Formula, Symmetry, Case, Functional, Remark, Result, measured
Sn5S4Se6, P-3m1, -, PET-OMat-S (machine-learned potential), doubtful: it includes the strain energy of another functional's geometry, formation energy from the elements -0.34 eV atom⁻¹, -
Ti3CuAl2, P2/m, -, LDA, -, formation energy from the elements -0.31 eV atom⁻¹, -
α-ZrSi, Pnma, -1.5% biaxial strain in the (010) plane, PET-OMAD-S (machine-learned potential), -, strain-induced change in total energy 6.763 meV per atom; average in-plane stress (σ_xx + σ_yy)/2 (tensile > 0) -4.326 GPa, -
GaAlP2, Pmn21, -, PET-OMat-S (machine-learned potential), -, average volume per atom 20.9 A^3/atom, -
MgZnSe2, P3m1, -, PET-OMAD-S+D3(BJ) (machine-learned potential), -, lowest q = 0 optical phonon frequency ν_opt (minus sign if imaginary) 42.38 cm⁻¹, -
hexagonal BN, -, -1% uniaxial strain along [11-20], rev-vdW-DF2, -, mean lateral strain ε_lat 0.070 %, -
In6PAs5, P3m1, -, MACE-MPA-0 (machine-learned potential), -, C44 20.70 GPa, -
Ag3CuI4, R-3m, -, r2SCAN, doubtful, hole effective mass (harmonic mean over directions) 0.760 m₀, -
Ba2TiMnO6, P4/mmm, -, PBEsol, not the ground state, maximum local spin moment 2.792 Bohr magnetons, -
LaGdCr2O6, P4/mmm, -, PBE+U, -, a-axis length 3.892 Å; lattice parameter c 7.780 Å, -
Mo2S3Se, P-3m1, +1% biaxial strain in the (0001) plane, PBE+D3(BJ), -, average electron effective mass 0.73 m₀, -
SnSi3, P-4m2, "+2% biaxial strain in the (110) plane, other dimensions held", PBE, without LO-TO splitting, highest-frequency Γ mode without LO–TO splitting 424 cm⁻¹, -
Ga6AlAs6Sb, Cm, +0.8% biaxial strain in the (001) plane, HSE06@PBE, -, computed lowest direct band-gap energy E_dir 0.956 eV, -
NaFeO2, R-3m, -0.8% uniaxial strain along [0001], LDA, -, average volume per atom 8.9 A^3/atom, unstrained NaFeO2 (Pna21): volume = 13.60 Å³/atom (diffraction)
L12 MnNi3, Pm-3m, +1% biaxial strain in the (111) plane, r2SCAN, doubtful: it includes the strain energy of another functional's geometry, strain-induced change in total energy -4.431 meV per atom, -
LiNbS3, R-3c, at 16 GPa, PBE, doubtful, DOS within ~0.2 eV of E_F 0.111 states/eV per atom, -
Sr3CuFe2O6, P4/mmm, -, PBE, -, a-axis length 3.944 Å; lattice parameter c 10.63 Å; density 5.367 g cm⁻³; mean nearest-neighbour distance 2.131 Å; shortest Cu–neighbor distance in the first coordination shell 1.972 Å; d_max from Cu to its first coordination shell 1.972 Å, -
Mg3Zn3S5Se, P3m1, -2.25% uniaxial strain along [11-20], HSE06@PBE, -, computed lowest direct band-gap energy E_dir 2.782 eV, -
LuNbP2I2, Pm, "+4.5% biaxial strain in the (100) plane, other dimensions held", MACE-MPA-0+D3(BJ) (machine-learned potential), -, strain-induced change in total energy 29.88 meV per atom; average in-plane stress (σ_xx + σ_yy)/2 (tensile > 0) 3.748 GPa, -
TaNbO4, P21/c, -, MACE-MPA-0 (machine-learned potential), -, average volume per atom 11.2 A^3/atom, -
SnSiGe2, Pm, -, GFN1-xTB (tight binding), -, average volume per atom 25.2 A^3/atom, -
AgCu2Al, F-43m, -, SevenNet-0 (machine-learned potential), -, formation energy from the elements -0.06 eV atom⁻¹, -
Sr2TiRuO6, P4/mmm, -, PBE, doubtful, spin polarization around the Fermi energy 21.95 %; maximum local spin moment 0.379 Bohr magnetons, -
gray As, R-3m, -, PBEsol, -, average volume per atom 20.9 A^3/atom, "volume = 21.52 Å³/atom (299 K, diffraction)"
ZrWNi, Imma, spins alternating (110) planes, PBE, -, DOS within ~0.4 eV of E_F 1.232 states/eV per atom; maximum local spin moment 0.000 Bohr magnetons; total energy relative to the FM-initialised calculation 2.04 meV per Ni atom, -
Sr2Hg4CdIn, R-3m, -, WC, -, DOS within ~0.2 eV of E_F 0.432 states/eV per atom, -
InGaAlP3, P3m1, -, GFN1-xTB (tight binding), -, average volume per atom 23.1 A^3/atom, -
SnSi7C8, Pm, -, PBE, -, hole effective mass (harmonic mean over directions) 0.646 m₀, -
BaTiO3, I4/m, -2% biaxial strain in the (001) plane, AM05, -, hole effective mass (harmonic mean over directions) 2.012 m₀, -
diamond cubic Si, -, -, revTPSS, without LO-TO splitting, highest-frequency Γ mode without LO–TO splitting 509 cm⁻¹, highest zone-centre phonon = 520 cm⁻¹ (Raman scattering)
AgCoO2, P4/mmm, -, MACE-MPA-0 (machine-learned potential), not the ground state; doubtful: it relaxed to a cell whose proportions differ from the given one's by over 8%; without LO-TO splitting, highest-frequency Γ mode without LO–TO splitting 447 cm⁻¹, -
Zr5C2N3, R-3m, -1.2% biaxial strain in the (0001) plane, PBEsol, -, ε_zz (z normal to the (0001) plane) 0.793 %, -